Calculated properties

At the revM11 level, Zn3Cd3MgS7 (R3m) (remark: doubtful: the k-mesh, or the interpolation on it, may be too coarse) shows a theoretical lowest direct bandgap of 11.69 eV.
At the HSE06 level, In2O3 (R3m) shows a theoretical lowest direct bandgap of 2.476 eV. When In2O3 (cubic, Ia-3) is measured, the band gap is 2.8 eV (direct).
According to LDA, LaInTe2 (R3m) has a theoretical lowest direct bandgap of 1.472 eV.
At the PBEsol level, AlSc3O6 (P-3m1) shows a theoretical lowest direct bandgap of 3.340 eV.
According to HSE06, Ga4CaP4S (R3m) has a theoretical lowest direct bandgap of 1.757 eV and a reciprocal of the direction-averaged inverse hole effective mass of 0.297 mₑ.
According to HISS, In3Ga4P7 (R3m) has a theoretical lowest direct bandgap of 2.019 eV.
According to vdW-DF-cx, sodium selenide (Na2Se) (P-3m1) has a theoretical lowest direct bandgap of 1.264 eV.
According to LDA, ZnLiCsSe2 (I-4m2) has a theoretical lowest direct bandgap of 1.669 eV.
At the r²SCAN0 level, K3GeSe3 (C2/m) shows a theoretical lowest direct bandgap of 3.724 eV.
At the PBE0-1/3+SOC level, KBrF2 (P63/mmc) (on the lattice of RbBrF2) shows a theoretical lowest direct bandgap of 5.948 eV.
At the HSE06 level, sphalerite zinc(II) selenide (under +3.38% shear between [110] and [001]) shows a theoretical lowest direct bandgap of 2.322 eV. In the lab, unstrained ZnSe (cubic, F-43m) shows a band gap of 2.67 eV (300 K).
At the HSE06 level, CdMgSi2P4 (I-4) shows a theoretical lowest direct bandgap of 2.111 eV.
According to B3LYP, barium aluminum tantalate (Ba2AlTaO6) (P4/mmm) has a theoretical lowest direct bandgap of 2.930 eV.
At the HSE06 level, Al2BiLaO6 (Imm2) (ε_[100] = -1.5%, uniaxial) shows a theoretical lowest direct bandgap of 4.938 eV, an E_strain of 2.447 meV per atom and a uniaxial stress (+ tensile, − compressive) of -4.863 GPa.
At the LDA level, cesium iodide (CsI) (Fm-3m) shows a theoretical lowest direct bandgap of 3.839 eV. Experiment gives CsI (Pm-3m) a band gap of 6.2 eV.
According to HISS+SOC, BaSbO3 (R-3) ((11-20) biaxial strain, ε_∥ = -2.25%, ε_⊥ = 0) has a theoretical lowest direct bandgap of 3.425 eV, an E_strain of 16.24 meV per atom and a mean in-plane stress σ_∥ (positive = tensile) of -8.215 GPa. In the lab, unstrained BaSbO3 (breathing-distorted cubic perovskite, Fm-3m) shows a smallest direct gap of 2.54 eV (powder, 300 K, diffuse reflectance spectroscopy).
According to r²SCAN0, AlSCl (P3m1) has a theoretical lowest direct bandgap of 6.358 eV.
At the DD-RSH-CAM level, AuAgSr2O4 (C2/m) ((100) plane strained biaxially by +0.5%) shows a theoretical lowest direct bandgap of 2.421 eV.
According to r2SCAN, lithium hydrogen selenide (LiHSe) (Cc) (+1.6% strain along [001], no Poisson relaxation) has a theoretical lowest direct bandgap of 3.296 eV.
According to PBEsol, barium hexafluorostannate (BaSnF6) (R-3m) (at the lattice parameters of BaIrF6) has a theoretical lowest direct bandgap of 5.146 eV.
According to HSE12s, 1T-tin(IV) selenide (P-3m1) ((0001) plane strained biaxially by +3%) has a theoretical lowest direct bandgap of 1.136 eV. In the lab, unstrained SnSe2 (P-3m1) shows a smallest direct gap of 1.62 eV (optical measurement).
According to PBEsol0, Ta2AlLaO8 (Cmmm) has a theoretical lowest direct bandgap of 4.994 eV.
At the evGW0@PBEsol level, ZnAl2Se4 (I-42m) shows a theoretical lowest direct bandgap of 3.507 eV. In the lab, ZnAl2Se4 (I-4) shows a band gap of 3.52 eV (13 K, optical energy gap).
According to HSE06, 15R-silicon carbide (R3m) ((11-20) biaxial strain, ε_∥ = +1.6%, ε_⊥ = 0) has a theoretical lowest direct bandgap of 4.189 eV, an E_strain of 9.748 meV per atom and a mean in-plane stress σ_∥ (positive = tensile) of 9.205 GPa. In experiments on unstrained SiC (3C, F-43m), the smallest direct gap is 6.0 eV (298 K).